{"compound": "CaTiO3", "space_group": "Pm-3m", "system": "on the lattice of CaZrO3", "method": "PBE", "remark": "doubtful", "electron effective mass [electron masses]": 0.68}
{"compound": "strontium iron zirconium oxide SrFe2ZrO6", "space_group": "Imm2", "method": "PBEsol", "density of states within about 0.2 eV of the Fermi level [states/eV per atom]": 0.530, "spin polarisation near the Fermi level [%]": -76.07, "largest spin moment on one atom [μB]": 2.605}
{"compound": "cuprite-type Ag2O", "method": "r2SCAN+rVV10", "elastic constant C11 [GPa]": 88.17, "elastic constant C12 [GPa]": 88.91, "elastic constant C44 [GPa]": -2.55}
{"compound": "zirconium chromium nitride ZrCrN2", "space_group": "P-6m2", "method": "LAK", "remark": "doubtful: it includes the strain energy of another functional's geometry", "formation energy [eV per atom]": -0.64}
{"compound": "NiAgCu4Al2", "space_group": "R3m", "method": "r2SCAN", "density of states within about 0.2 eV of the Fermi level [states/eV per atom]": 0.292}
{"compound": "SnGe2SiO8", "space_group": "P3", "method": "PBE", "hole mass (harmonic mean over directions) [m_e]": 2.482}
{"compound": "w-AlN", "lab value": "AlN (F-43m): highest zone-centre phonon 646 cm⁻¹ (film, infrared spectroscopic ellipsometry)", "method": "PBEsol", "remark": "without LO-TO splitting", "highest zone-center phonon [cm⁻¹]": 713}
{"compound": "zirconium titanium molybdenum silicide ZrTiMo2Si4", "space_group": "Pmm2", "method": "PBEsol", "formation energy [eV per atom]": -0.41}
{"compound": "Ga3PO7", "space_group": "R3m", "method": "HSE06", "calculated smallest direct gap [eV]": 5.377}
{"compound": "bismuth scandium iron oxide Bi2ScFeO6", "space_group": "Cm", "method": "revTPSS", "magnetic moment [μB per atom]": 0.50}
{"compound": "ruthenium cobalt nickel silicide Ru2CoNiSi8", "space_group": "R3m", "method": "LDA", "density of states within about 0.4 eV of the Fermi level [states/eV per atom]": 0.350}
{"compound": "WC-type MoN", "space_group": "P-6m2", "system": "+3% biaxial strain in the (0001) plane", "lab value": "unstrained MoN (P63mc): volume 10.01 Å³/atom (diffraction)", "method": "LDA", "volume [Å³ per atom]": 10.1}
{"compound": "intermetallic KRbAu2", "space_group": "Fm-3m", "system": "-2.4% biaxial strain in the (001) plane", "method": "LDA", "remark": "without LO-TO splitting", "highest zone-center phonon [cm⁻¹]": 124}
{"compound": "niobium selenide Nb2Se5", "space_group": "I4/mmm", "method": "GFN1-xTB (tight binding)", "volume [Å³ per atom]": 37.3}
{"compound": "L21 InMnNi2", "lab value": "formation enthalpy -98 kJ/mol (give or take 0.021, by direct reaction calorimetry)", "method": "WC", "formation energy [eV per atom]": -0.06}
{"compound": "rhombohedral CsGeBr3", "space_group": "R3m", "method": "PBEsol", "hole mass (harmonic mean over directions) [m_e]": 0.051}
{"compound": "Hg6S5Se", "space_group": "P-4m2", "method": "revTPSS", "remark": "doubtful: it includes the strain energy of another functional's geometry", "formation energy [eV per atom]": -0.08}
{"compound": "WMo3S6Se2", "space_group": "Cm", "system": "at 3 GPa", "method": "r2SCAN+D3(BJ)", "lattice constant a [Å]": 24.83, "lattice constant b [Å]": 3.175, "lattice constant c [Å]": 5.497, "density [g/cm³]": 6.458, "mean distance to the nearest neighbour [Å]": 2.411, "shortest distance from Mo to its first shell of neighbours [Å]": 2.388}
{"compound": "intermetallic MnCoSn4", "space_group": "I422", "system": "+0.75% biaxial strain in the (110) plane", "method": "MACE-MPA-0 (machine-learned potential)", "energy relative to the unstrained cell [meV/atom]": 1.053, "mean in-plane stress, positive in tension [GPa]": 1.135}
{"compound": "PbAsSe", "system": "sheet", "method": "revPBE", "electron affinity [eV]": 4.80}
{"compound": "Cr4Mn3AgO12", "space_group": "Im-3", "method": "r2SCAN", "magnetic moment [μB per atom]": 1.10}
{"compound": "SnGeTe2", "system": "sheet", "method": "HSE06@PBE", "ionization energy [eV]": 4.65}
{"compound": "cesium potassium magnesium selenide CsKMgSe2", "space_group": "P-4m2", "method": "PBEsol", "volume [Å³ per atom]": 33.5}
{"compound": "niobium titanium molybdenum sulfide NbTi2MoS8", "space_group": "P-6m2", "system": "+0.8% uniaxial strain along [11-20]", "method": "PBE+D3(BJ)", "lattice constant c [Å]": 23.47, "density [g/cm³]": 4.133, "mean distance to the nearest neighbour [Å]": 2.425, "shortest distance from Nb to its first shell of neighbours [Å]": 2.454, "longest distance from Nb to its first shell of neighbours [Å]": 2.460, "mean transverse strain [%]": -0.205}